We ran r²SCAN on Cu3In2GaSe6 [C2] and found that its ΔE(VB1–VB2) is 0.00 eV. When MnFe2(PO4)3 [C2/c] is calculated with HSE, the calculated energy gap is 2.2 eV. When C₁₆H₁₁N₃ [P1̄] is calculated with r²SCAN+rVV10, the ratio of bulk to shear moduli (K/G) is 2.55, the longitudinal speed of sound is 3.52 km s⁻¹, the v_t is 1.78 km s⁻¹, the average speed of sound is 2.00 km s⁻¹, the θ_Debye is 282 K and the minimum lattice thermal conductivity is 0.88 W/m·K. When Sn₄Sr₃Zn₄ [Immm] is calculated with r²SCAN, the calculated density is 5.70 g/cm3. When BaHgSnSr [F4̄3m] is calculated with r²SCAN, the electron effective mass m_n* (density of states) is 0.93 m₀, the effective density of states for electrons at T = 300 K is 2.3e+19 cm^-3, the energy distance from the lowest conduction band to the next is 0.87 eV, the m_h* is 0.24 m₀, the effective hole mass for density of states calculations is 1.4 m₀ and the N_V (300 K) is 4e+19 cm^-3. When BiLa₇ [Fm3̄m] is calculated with r²SCAN, the bare Drude plasma energy is 2.99 eV, the ħω of the lowest plasmon is 9.82 eV, the plasmonic quality factor −ε_1/ε_2 at 633 nm is 0.70, the solar absorptance of an opaque sample is 27 %, the luminous transmittance of a 10 nm thick film is 24 % and the absorptive part ε_2 of the interband dielectric function averaged from 800 to 2500 nm is 71. We ran r²SCAN on S₃ScTi [C2/m] and found that its V/N is 20 Å³ per atom. When In₂PoS₂ [I4₁md] is calculated with r²SCAN+rVV10 shifted to the HSE06 gap, the RI (long-wavelength limit) is 2.56, the clamped-ion dielectric permittivity ε(∞) is 6.56, the refractive index at 589 nm is 2.91, the birefringence Δn at long wavelengths is 0.077, the double refraction for 589 nm light is 0.035 and the threshold energy for direct absorption of 1 per micrometer is 2.12 eV. When BiC₂GeSc₄ [P6̄m2] is calculated with r²SCAN, the carbon 2p band centre (filled states only, Fermi level at zero) is -2.19 eV, the number of electrons in occupied 6s states per Bi atom is 1.8, the bismuth 6s band centre (filled states only, Fermi level at zero) is -11.41 eV, the number of electrons in occupied 6p states per Bi atom is 3.6 and the bismuth 6p band centre (filled states only, Fermi level at zero) is -3.21 eV. When Li₂Ni₂O₆Pt [C2/m] is calculated with r²SCAN+U, the CB effective mass m_e* at 20° from the a* direction is 0.97 m₀, the b-axis electron effective mass is 1.5 m₀ and the electron m* at 20° relative to the c axis is 7.1 m₀. When Al₂Ba₃In₃ [Cmcm] is calculated with r²SCAN, the nearest-neighbour In–Al distance is 2.91 Å and the nearest-neighbour Ba–In distance is 3.50 Å. We ran r²SCAN on B₂MoZr [Amm2] and found that its B–B nearest-neighbor distance is 1.84 Å, its nearest-neighbour Mo–B distance is 2.31 Å and its nearest-neighbour Zr–B distance is 2.48 Å. When Y5CoTe4 [I4/m] is calculated with r²SCAN+rVV10, the E_hull is 41 meV atom⁻¹, the cohesive energy (E_coh) is 4.96 eV/atom, the calculated density is 5.94 g/cm3 and the ΔH_f (incl. SOC) is -1.279 eV/atom. We ran r²SCAN on F₆InMg [Fm3̄m] and found that its C11 is 163 GPa, its C12 is 27.4 GPa and its C44 is 7.5 GPa. When CoLa₂Ni₃Sb₄ [P4̄m2] is calculated with r²SCAN, the net magnetization is 0.0 μB per atom. When BiMn₂O₁₂Sr₃Ti₂ [C2/m] is calculated with r²SCAN+U, the energy separation to the next valence band of the same spin is 0.92 eV. When I₄PbRa [C2/m] is calculated with r²SCAN+rVV10, the effective hole mass for density of states calculations is 3.3 m₀, the N_V (300 K) is 1.5e+20 cm^-3 and the ΔE(VB1–VB2) is 0.24 eV. We ran r²SCAN on In₃Na₃O₈Ru [R3̄m] and found that its effective mass of conduction electrons within the a–b plane is 5.7 m₀. We ran r²SCAN+U on O₁₂Ti₆V [P1̄] and found that its mean atoms-in-molecules (AIM) charge on Ti is 2.22 e, its mean atoms-in-molecules (AIM) charge on V is 1.99 e and its mean atoms-in-molecules (AIM) charge on O is -1.28 e. We ran r²SCAN on AlNi₅ [Cmmm] and found that its Ni–Ni nearest-neighbor distance is 2.45 Å and its nearest-neighbour Ni–Al distance is 2.49 Å. We ran r²SCAN on Ba3Sr2Ca7 [P2/m] and found that its E_hull is 85 meV atom⁻¹, its cohesive energy (E_coh) is 1.95 eV/atom and its calculated density is 2.33 g/cm3. We ran r²SCAN+rVV10 on C₆H₄N₂O₇U [C2] and found that its C46 is -4.0 GPa. When LaCo2PaO6 [R-3] is calculated with r²SCAN+U, the enthalpy of formation is -2.8 eV/atom. We ran r²SCAN on ZrTa4Ru5 [P4/mmm] and found that its absorption cross section per unit volume of a small sphere in water from 400 to 700 nm is 8.4 μm²/μm³ and its absorption cross section per unit volume of a small sphere in water from 700 to 1350 nm is 5.7 μm²/μm³. When Hf₂N₃Sn₃Ti₄ [C2/c] is calculated with r²SCAN, the enthalpy of formation is -1.1 eV/atom. When BiB3O6 [Pca21] is calculated with r²SCAN, the rate of change of the band gap with pressure is 35.5 meV/GPa, the calculated hydrostatic deformation potential of the gap (dE_g/dlnV) is -5.26 eV, the calculated volume deformation potential of the minimum direct band gap is -4.65 eV and the bulk modulus is 148 GPa. In the lab, BiB3O6 (C2) shows a bulk modulus of 38 GPa (high-pressure powder XRD). When AlSc₆Sn [P4/mmm] is calculated with r²SCAN, the calculated fundamental gap including spin–orbit effects is 0.00 eV. We ran r²SCAN+rVV10 on Se₄Sn₃Sr [Pm] and found that its V_zz at the Sr nucleus is 3.87 ×10²¹ V/m², its η_Q(Sr) is 0.74, its magnitude of C_Q(Sr) is 28.6 MHz and its Sr NQR frequency ν_NQR (highest line) is 4.54 MHz. We ran r²SCAN on Sc4AsSe4 [I4/m] and found that its enthalpy of formation is -1.8 eV/atom. When dipotassium disulfide (K₂S₂) [P6̄2m] is calculated with r²SCAN+rVV10, the E_hull is 0.0 meV atom⁻¹, the cohesive energy (E_coh) is 3.12 eV/atom and the calculated density is 1.98 g/cm3. In the lab, K2S2 (P-62m) shows a density of 1.89 g/cm³ (Na2O2 type, sample heated to 320 C under N2). When antimony-121 Mössbauer spectra of AuPdSb [I4mm] is calculated with r²SCAN, the Sb Mössbauer isomer shift with respect to InSb is -2.14 mm/s, the nuclear quadrupole coupling constant of antimony is 4.37 mm/s, the V_zz at the Sb nucleus is -9.96 ×10²¹ V/m² and the η_Q(Sb) is 0.00. When Au₂H₆KRb₃ [P3̄m1] is calculated with r²SCAN shifted to the HSE06 gap, the threshold energy for direct absorption of 1 per micrometer is 3.18 eV, the calculated absorption threshold measured from the band-gap energy is 0.34 eV, the threshold energy for direct absorption of 10 per micrometer is 3.49 eV, the linear absorption coefficient (direct transitions, 589 nm) is 0.00 per μm and the maximum theoretical PV efficiency for a 0.5-micrometer-thick absorber (direct absorption only) is 3.1 %.